DFT results

Compound & Space group & System & measured & Theory & Volume [Å³ per atom] \\
\hline
EuLaNiGa7 & P4mm & - & - & PBE+U & 20 \\
KPdIn & F$\bar{4}$3m & at 1.5 GPa & - & MACE-MPA-0 (machine-learned potential) & 28 \\
ordered Mo$_{0.5}$W$_{0.5}$O$_3$ & P4mm & +0.75% biaxial strain in the (001) plane & - & PET-MAD-S 1.6 (machine-learned potential) & 14 \\
Zr$_5$Si$_3$ & I4/mcm & - & Zr5Si3 (P63/mcm): volume 18.71 Å³/atom (diffraction) & PET-OMat-S (machine-learned potential) & 19 \\